Computed values

| Formula | System | Functional | Calculated smallest direct gap [eV] | observed |
|---|---|---|---|---|
| α-quartz SiO2 | uniaxial [0001] strain of +2.25% | HSE06@PBE | 7.902 | unstrained SiO2 (P42/mnm): optical gap = 8.75 eV (single crystal, 290 K, optical absorption threshold) |